First-principles data

Task: estimate the BLYP result for cubic Cu3CdTi4O12 [Im-3].
Answer: calculated bandgap 0.51 eV

Q: What does AFQMC give for B1 rubidium fluoride (r2SCAN-optimized structure)?
A: The E_coh is 3.76 eV per atom.
Experimentally, RbF (Fm-3m) has a cohesive energy of 3.7 eV per atom (from formation heats).

Task: estimate the revTPSS result for Be4B [P4/nmm].
Answer: bulk elastic modulus 140 GPa
Experiment gives Be4B (P4/nmm) a bulk modulus of 123 GPa (298 K, adiabatic).

Q: What does DFT-PBE give for InF3 [R-3c]?
A: The formation energy per atom is -2.49 eV per atom.
Experiment gives it a formation enthalpy of -1189 kJ/mol.

Q: What does DFT-PBE give for monoclinic zirconium triselenide [P21/m]?
A: The volume is 26.6 Å³ per atom.
Experiment gives ZrSe3 (P21/m) a volume of 23.74 Å³/atom (diffraction).

Task: estimate the DFT-HSE06 result for Sr2CuO2Br2 [I4/mmm].
Answer: cell length a 3.974 Å and cell parameter along the c axis 18.918 Å
Experimentally, it has a = 3.991, c = 17.136 Å (diffraction).

Task: estimate the B3LYP result for K3YF6 [P21/c].
Answer: calculated bandgap 8.73 eV

Task: estimate the rVV10 result for Tl3VS4 [I-43m].
Answer: cell length a 7.610 Å
As measured, Tl3VS4 (I-43m) has a = 7.51 Å.

Task: estimate the diffusion Monte Carlo result for rock salt strontium sulphide [Fm-3m] (geometry: r2SCAN-rVV10).
Answer: E_coh 4.73 eV per atom
In the lab, SrS (Fm-3m) shows a cohesive energy of 226 kcal/mol (298 K).

Task: estimate the HSE06+D3 result for MoOCl2 [C2/m] (remark: in its own antiferromagnetic order).
Answer: magnetization M 0.00 μB per atom

Q: What does PET-OMat, Reuss's bound at 300 K, on a structure that the potential relaxed and DFT didn't give for karelianite (vanadium trioxide)?
A: The bulk elastic modulus is 189 GPa.
When V2O3 (R-3c) is measured, the bulk modulus is 170.4 GPa (α-Al2O3 type (trigonal), single crystal, 298 K, adiabatic, Hill average, ultrasonic pulse).

Q: What does optB86b-vdW give for RuO2 [P42/mnm]?
A: The volume is 10.5 Å³ per atom.
In experiments on RuO2 (P42/mnm), the volume is 10.45 Å³/atom (diffraction).

Task: estimate the HSE06+D3 result for monoclinic CDP [P21/m].
Answer: isotropic shear modulus 11.5 GPa, isotropic Young's modulus 30.1 GPa, isotropic Poisson's ratio 0.305, C11 90.9 GPa, C12 13.8 GPa and C13 10.4 GPa

Q: What does DFT-r2SCAN give for beta-pyrochlore RbOs2O6?
A: The spin magnetic moment of Os is 0.66 μB.

Task: estimate the DFT-HSE06 result for braunite Mn7SiO12.
Answer: cell length a 9.437 Å and cell parameter along the c axis 18.657 Å
In experiments on it, a = 9.44, c = 18.76 Å (braunite).

Task: estimate the SCAN result for 2-manganese tetraphosphide.
Answer: magnetization M 0.00 μB per atom